DFT results

Q: What does LDA give for orthorhombic FePSe (#31)?
A: The density of states within about 0.2 eV of the Fermi level is 0.502 states/eV per atom, the spin polarisation near the Fermi level is -62.24 % and the largest spin moment on one atom is 0.695 μB.

Q: What does HSE06 give for tetragonal CaAu₂InS₄ (#121)?
A: The formation energy is -0.70 eV/atom.

Q: What does r2SCAN give for tetragonal V₃Re (#123)?
A: The volume is 13.5 Å³/atom.

Q: What does HSE06 give for triclinic InHHfF₆ (#1)?
A: The calculated smallest direct gap is 5.417 eV, the shear modulus (Hill average) is 2.43 GPa, the Young's modulus (Hill average) is 6.28 GPa, the Poisson's ratio (Hill average) is 0.291, the longitudinal speed of sound in a polycrystal is 1.483 km/s and the transverse speed of sound in a polycrystal is 0.805 km/s.

Task: estimate the r2SCAN result for cubic carbon (#227) (-0.5% strain applied along the [110] axis).
Answer: energy relative to the unstrained cell 0.590 meV/atom and uniaxial stress, positive in tension -6.049 GPa

Task: estimate the LDA result for tetragonal TiRuCuSn (#119).
Answer: density of states within about 0.2 eV of the Fermi level 0.991 states/eV per atom and mean Fermi velocity 1.735 10⁵ m/s

Task: estimate the r²SCAN+rVV10 result for Ni4MnGe3 (Im-3m) (remark: not the ground state).
Answer: density of states within about 0.2 eV of the Fermi level 0.385 states/eV per atom, spin polarisation near the Fermi level 1.55 % and largest spin moment on one atom 3.848 μB

Q: What does r2SCAN give for orthorhombic NbVB₄ (#47) (superlattice with a 1 + 1 repeat)?
A: The density is 6.048 g/cm³, the mean distance to the nearest neighbour is 1.943 Å, the lattice constant a is 3.053 Å, the lattice constant b is 3.189 Å, the lattice constant c is 5.275 Å and the mean distance from Nb to its 12 nearest neighbours is 2.392 Å.

Task: estimate the rev-vdW-DF2 result for tetragonal Ta₂RhAu (#123) (remark: doubtful: it includes the strain energy of another functional's geometry).
Answer: energy of mixing from TaRh and TaAu in the P4/mmm structure -21.00 meV/atom

Q: What does AM05 give for tetragonal BAl₄As₅ (#82)?
A: The hole mass (harmonic mean over directions) is 0.232 m_e.

Q: What does PBE0 give for chalcopyrite zinc silicon phosphide?
A: The calculated band gap is 2.65 eV.
Experiment gives it a band gap of 2.07 eV (experimental pseudodirect gap quoted from Landolt-Börnstein).

Q: What does r²SCAN+SOC give for tetragonal TaRu₃ (#139)?
A: The volume is 14.6 Å³/atom.

Task: estimate the HSE06 result for Hf2Nb3Pt (R-3m).
Answer: volume 18.9 Å³/atom

Task: estimate the PBEsol result for ZrWN (P31m) (on the lattice of TiWN).
Answer: density of states within about 0.2 eV of the Fermi level 0.285 states/eV per atom

Task: estimate the HSE06 result for cubic TiNH (#216) ([001], [110] shear strain component = +1.5%).
Answer: calculated smallest direct gap 1.492 eV, energy relative to the unstrained cell -0.173 meV/atom and shear stress -0.026 GPa

Q: What does HSE06 give for tetragonal K₂AlH₅ (#123)?
A: The calculated band gap is 3.28 eV.

Q: What does N12 give for tetragonal Si₃C₂Ge (#119)?
A: The volume is 12.6 Å³/atom.

Task: estimate the LDA result for Ge3Bi2Se2Te4 (R3m).
Answer: volume 27.1 Å³/atom

Q: What does PBEsol give for tetragonal NaInTe₂ (#115) (remark: doubtful)?
A: The mean electronic relative permittivity is 6.740 and the long-wavelength refractive index (mean over directions) is 2.596.

Task: estimate the LDA result for rhombohedral Cu₂SnCl₆ (#148) (remark: doubtful).
Answer: hole mass (harmonic mean over directions) 3.473 m_e

Q: What does HSE06 give for Lu2TiNbGe2 (P-4m2)?
A: The density of states within about 0.2 eV of the Fermi level is 0.481 states/eV per atom, the shear modulus (Hill average) is 66.88 GPa, the Young's modulus (Hill average) is 166.0 GPa, the elastic constant C11 is 165.6 GPa, the elastic constant C12 is 94.13 GPa and the elastic constant C13 is 58.00 GPa.

Task: estimate the r2SCAN result for rhombohedral LaLuSbTe (#160).
Answer: resistivity times mean free path, ρλ (in the basal plane) 21.68 10⁻¹⁶ Ω m² and resistivity times mean free path, ρλ (along c) 19.22 10⁻¹⁶ Ω m²

Task: estimate the r2SCAN result for monoclinic Cs₃Rb₅Se₄ (#6) (using the Cs₃Rb₅Te₄ cell parameters) (remark: without LO-TO splitting).
Answer: highest zone-center phonon frequency 102 cm-1

Q: What does PBEsol give for hexagonal PtZn₂Al (#194)?
A: The phonon-limited resistivity at 300 K is 9.4 μΩ cm.

Task: estimate the PBEsol result for orthorhombic TaBiV₂O₁₀ (#38) (using the TaNbV₂O₁₀ cell parameters) (remark: without LO-TO splitting).
Answer: highest zone-center phonon frequency 976 cm-1

Q: What does r2SCAN give for rhombohedral nickel carbide (+2.4% (0001) biaxial strain, out-of-plane dimension fixed)?
A: The mean distance to the nearest neighbour is 1.885 Å, the shortest distance from Ni to its first shell of neighbours is 1.885 Å and the longest distance from Ni to its first shell of neighbours is 1.885 Å.

Task: estimate the r2SCAN result for monoclinic Tl₂HSBr (#11).
Answer: mean electron effective mass 0.33 m_e

Q: What does PBEsol give for orthorhombic V₂Fe (#63) (remark: without LO-TO splitting)?
A: The highest zone-center phonon frequency is 342 cm-1.

Q: What does MACE-MPA-0 (machine-learned potential) give for tetragonal K₂HgTe₂ (#139) (remark: doubtful: it relaxed to a cell whose proportions differ from the given one's by over 8%)?
A: The bulk modulus is 9 GPa.

Task: estimate the PBEsol result for rhombohedral K₃Cu₃P₂ (#166) (remark: doubtful).
Answer: mean electronic relative permittivity 7.812 and long-wavelength refractive index (mean over directions) 2.795

Q: What does PET-OMat-S (machine-learned potential) give for tetragonal In₃GaN₄ (#115)?
A: The volume is 14.9 Å³/atom.

Task: estimate the r2SCAN result for rhombohedral Hf₂IrAl₃ (#166).
Answer: resistivity times mean free path, ρλ (along c) 12.90 10⁻¹⁶ Ω m²